[PBE+D3] cubic Laves phase GdPt₂: ΔHf = -1.10 eV atom⁻¹; vs measured: formation enthalpy = -299.9 kJ/mol (powder, direct synthesis calorimetry)
[MS2] hexagonal Cr₂GaC (chromium gallium carbide) in P6₃/mmc: ΔHf = -0.07 eV atom⁻¹
[DFT (PBEsol)] löllingite-type ruthenium diarsenide: ΔHf = -0.42 eV atom⁻¹
[BEEF-vdW] L10 iron platinum in P4/mmm: ΔHf = -0.24 eV atom⁻¹; vs measured: formation enthalpy = -0.238 eV per atom (give or take 0.02)